Computed values

Sr₂Sc₂O₅ in C2/m by revM06 => calculated E_g^dir 6.829 eV
ordered Ge₀.₅Si₃.₅C in R3m, -3% biaxial strain in the (0001) plane, other dimensions held by optB88-vdW => mean density of states in a window of roughly ±0.2 eV centred on E_F 0.152 states/eV per atom
Cs₃AuI₂ in I4/mmm by r2SCAN => average volume per atom 55.9 Å³/atom
TlMgYCl₆ in P312 by PBEsol => bulk modulus B_0 19 GPa
Ga4Al3N5P2 in Cm by r2SCAN => average volume per atom 13.3 Å³/atom
ZrOSe in P4/nmm by r2SCAN => calculated E_g^dir 1.009 eV
Cu₃AsS₄ in P-43m, +2% uniaxial strain along [110] by LDA => mean density of states in a window of roughly ±0.2 eV centred on E_F 0.332 states/eV per atom
LaAlSeS in Pm by LDA => average volume per atom 22.3 Å³/atom
TaRu2Cu in Fm-3m by SCAN => mean density of states in a window of roughly ±0.2 eV centred on E_F 1.304 states/eV per atom, mean magnitude of the group velocity on the Fermi surface 2.942 10⁵ m/s
Zn2Sn2SSe2Te in Pmm2 by LDA => calculated electronic band gap 0.00 eV
Pb₄CdSe₅ in I4/m by PBEsol => min. optical phonon freq. at Γ (imag. as negative) -33.07 cm-1
Li₂Cu in P4/mmm by optB86b-vdW => mean density of states in a window of roughly ±0.2 eV centred on E_F 0.357 states/eV per atom
GeS₂ in I-42d, +2.4% biaxial strain in the (110) plane, other dimensions held by MACE-MPA-0 (machine-learned potential) => strain energy E_s 5.099 meV atom⁻¹, average in-plane stress (tensile positive) 1.292 GPa
Ti₂Cr in Cmcm, -0.5% biaxial strain in the (001) plane by LAK => mean density of states in a window of roughly ±0.2 eV centred on E_F 1.240 states/eV per atom
full-Heusler FeCo₂Ge by optB88-vdW => mean density of states in a window of roughly ±0.2 eV centred on E_F 1.354 states/eV per atom, mean magnitude of the group velocity on the Fermi surface 1.814 10⁵ m/s, spin polarization around the Fermi energy -71.01 %, largest atomic spin magnetic moment 2.843 Bohr magnetons
Y₃Ni₂Ag in P4/mmm by r2SCAN => average volume per atom 20.7 Å³/atom
RbMgAsBr₃Cl₃ in P1 by HSE06 => average volume per atom 32.8 Å³/atom
ZrW₂Si₂ in P4/mbm by r2SCAN+SOC => formation energy -0.21 eV per atom
K2NaLiTe2 in P-4m2 by PET-MAD-S 1.6 (machine-learned potential) (remark: without LO-TO splitting) => top zone-centre optical mode 263 cm-1
Ni3O4 in Cmmm by GAM (remark: not the ground state; doubtful) => mean density of states in a window of roughly ±0.4 eV centred on E_F 0.831 states/eV per atom
MgZrAuAg in F-43m by PBEsol => formation energy -0.43 eV per atom
Co₂AlGe₂ in P-3m1, -1% biaxial strain in the (0001) plane by vdW-DF2 => calculated electronic band gap 0.00 eV
RuB₂ in Pmmn, -1% biaxial strain in the (100) plane by vdW-DF3-opt1 => average volume per atom 8.8 Å³/atom; vs observed: unstrained RuB2 (Pmmn): volume 8.97 Å³/atom (diffraction)
MnIrCoSi in F-43m, at 12 GPa by HSE06 => average volume per atom 11.9 Å³/atom
4H-Ag in P63/mmc, +2% biaxial strain in the (0001) plane by PBEsol (remark: without LO-TO splitting) => top zone-centre optical mode 180 cm-1
InGa₄As₂Sb₃ in R3m, +1.5% uniaxial strain along [0001], other dimensions held by PBEsol (remark: without LO-TO splitting) => top zone-centre optical mode 243 cm-1
CsBaSbBr₆ in P312 by LDA (remark: doubtful: it relaxed to a cell whose proportions differ from the given one's by over 8%) => Debye temperature from elastic constants 88.08 K
In₂BiSbSe₄Te₂ in Cm by r2SCAN+D3(BJ) => formation energy -0.46 eV per atom
RuAl₂ in Fddd by HSEsol => average volume per atom 13.4 Å³/atom
MnTe₂ in P6₃/mmc by HSE06 (remark: not the ground state; doubtful: it includes the strain energy of another functional's geometry) => formation energy -0.26 eV per atom; vs observed: MnTe2 (Pa-3): formation enthalpy -125.6 kJ/mol, or -0.4339 eV/atom
BeMg₃S₄ in Cm by SevenNet-l3i5 (machine-learned potential) => bulk modulus B_0 63 GPa
solid hydrogen peroxide (HO) in P4₁2₁2, at 8 GPa by vdW-DF-cx => average volume per atom 6.0 Å³/atom; vs observed: HO (P41212) at ambient pressure: volume 8.24 Å³/atom (diffraction)